1. Ag2Zn2TeO6 in C2/m: HSE06 volume 14 Å³/atom
2. tetragonal Ca3LaSn12 in P4/mmm: vdW-DF2 density of states within about 0.4 eV of the Fermi level 0.463 states/eV per atom
3. Fe13Ge3 in Pm-3m, Bi substituting for Fe (site 2 of 4), 1 in 26: PBEsol density of states within about 0.4 eV of the Fermi level 0.866 states/eV per atom, spin polarisation near the Fermi level -3.79 %, net spin moment of the cell 45.84 μB, largest spin moment on one atom 2.556 μB
4. MnFe3Co2Ni4 in Pmm2: r2SCAN (remark: doubtful) formation energy 0.0 eV/atom
5. cubic Sc2Ir6B in Fm-3m: PBEsol volume 14 Å³/atom
6. RuB in P-6m2, W substituting for Ru, 1 in 18: SevenNet-l3i5 (machine-learned potential) substitution energy 0.9 eV
7. rhombohedral CoPt2Cu in R-3m: LDA density of states within about 0.2 eV of the Fermi level 0.924 states/eV per atom, mean Fermi velocity 3.989 10⁵ m/s, spin polarisation near the Fermi level -57.75 %, largest spin moment on one atom 1.844 μB
8. In4Ga2AsSb5 in P3m1, Sn substituting for In (site 2 of 4), 1 in 12: PBEsol+D3(BJ) (remark: doubtful: it includes the strain energy of another functional's geometry) substitution energy 0.4 eV
9. MgScPt4Si2 in Amm2, Cu substituting for Pt (site 2 of 2), 1 in 12: r2SCAN lattice constant a 6.995 Å, lattice constant b 3.570 Å, lattice constant c 9.989 Å, mean distance from the doped site to its 3 nearest neighbours 2.499 Å, change in volume per atom -0.633 %
10. trigonal Ba2Sr7 in P-3m1, (10-10) face, t_film = 11.6 Å: PBEsol surface energy 0.5 J/m2
11. tetragonal Rh3NiZn4 in P4/mmm, Au replacing Rh (Au_Rh) (8-fold site), site fraction 1/12: HSE06 (remark: doubtful) density of states within about 0.4 eV of the Fermi level 0.311 states/eV per atom
12. rhombohedral Sc6NbO12 in R-3, neutral O self-interstitial (O_i), 38-atom cell, μi = μi(pure element): HSE06 (remark: doubtful: it includes the strain energy of another functional's geometry) formation energy 0.4 eV
13. 1T-vanadium disulfide, Al replacing vanadium (Al_V), site fraction 1/9: OFR2 density of states within about 0.4 eV of the Fermi level 0.513 states/eV per atom, spin polarisation near the Fermi level 48.57 %, net spin moment of the cell 6.78 μB, largest spin moment on one atom 1.008 μB
14. SeS in P212121, As substituting for S (site 2 of 2), 1 in 16: TM (remark: doubtful: it includes the strain energy of another functional's geometry) substitution energy 0.6 eV
15. CdSnGe2O6 in C2/c, (001) surface, 10.5 Å film: r2SCAN ionization energy 5.8 eV
16. monoclinic Ti2Mo6CN3 in C2, neutral O interstitial defect (O_i), 36-atom cell, μi = μi(pure element): HSE06 (remark: doubtful: it includes the strain energy of another functional's geometry) formation energy -2.3 eV
17. Mg4ScZn5 in P4/mmm, (110) surface, 4.6 Å film: HSE06 calculated band gap 0.0 eV
18. orthorhombic ordered Ga0.5Al0.5P0.625As0.375 in Pmm2, neutral As self-interstitial (As_i), 32-atom cell, μi = μi(pure element): PBEsol (remark: doubtful: the cell, or its vacuum, may be too small for this result) formation energy 3.0 eV
19. rhombohedral manganese disulfide in R-3m, nanosheet, 2 layers thick: rVV10 work function 5.9 eV
20. monoclinic Hf2Nb2C3 in C2/m: PBEsol bulk modulus 221 GPa
21. CaMgSb2, (100) film, about 9 Å thick ({100} on the underlying tetragonal axes), with Zn for the outermost Mg: r2SCAN electron affinity 4.0 eV
22. rhombohedral Mg2Hf2Pt3 in R3m, Cd replacing Mg (Cd_Mg) (13-fold site), site fraction 1/8: PBEsol density of states within about 0.4 eV of the Fermi level 0.404 states/eV per atom
23. trigonal Co2AlSi2 in P-3m1, Ge replacing Al (Ge_Al), site fraction 1/9: HSE06 substitution energy 0.8 eV
24. Th2S3-type titanium sesquioxide, Hf replacing Ti (Hf_Ti) (site 2 of 2), Hf doping level: 12.5%: GW (G0W0@r2SCAN) calculated widest gap near the Fermi level 1.696 eV; vs observed: undoped Ti2O3 (phase not stated): band gap 0.2 eV (semiconducting phase below 390 K)
25. tetragonal Ba3Mg4La in P4/mmm: vdW-DF3-opt2 density of states within about 0.4 eV of the Fermi level 1.005 states/eV per atom
26. trigonal ordered CsRbK0.5Na0.5As in P3m1: MS1 (remark: doubtful: it includes the strain energy of another functional's geometry) formation energy -0.3 eV/atom
27. Sc2IrInO8 in Cmmm, neutral O vacancy (next to 1 In and 2 Sc), 24-atom cell, from the pure elements: r2SCAN formation energy 1.2 eV
28. tetragonal Cr3Rh4 in I4/mmm, (100) face, t_film = 3.9 Å: r2SCAN work function 4.3 eV
29. rhombohedral gold in R-3m: r2SCAN+SOC volume 17 Å³/atom; vs observed: Au (Fm-3m): volume 16.96 Å³/atom (diffraction)
30. tetragonal BaAu3Ge in P4/nmm, In replacing Au (In_Au) (site 1 of 3), In doping level: 16.7%: rVV10 density of states within about 0.4 eV of the Fermi level 0.442 states/eV per atom
31. monoclinic Ba3Mg2As4 in C2/m, (010) face, t_film = 4.5 Å: r2SCAN calculated band gap 0.8 eV
32. Y3Sn2Ge2 in Cmcm: SG4 formation energy -0.9 eV/atom